First-principles data

Task: estimate the HSE06 result for TiIr2Al in Fm-3m.
Answer: calculated electronic band gap 0.00 eV

Q: What does r2SCAN give for wurtzite-stannite CZTS (biaxial ε_∥ = -2.4%, (010) plane)?
A: The volume per atom is 19.3 Å3/atom.
Experimentally, unstrained Cu2ZnSnS4 (I-4) has a volume of 20.02 Å³/atom (293 K, diffraction).

Task: estimate the PBEsol+DMFT result for Sc3Mn2IrSnGe2 in Amm2 (+3% uniaxial strain parallel to [010]).
Answer: calculated electronic band gap 0.00 eV

Q: What does LDA give for Mn4N in Pm-3m (+1.5% biaxial strain in the (110) plane)?
A: The E(ε) − E(0) is 7.868 meV atom⁻¹ and the average of the two in-plane principal stresses (tension taken as positive) is 8.393 GPa.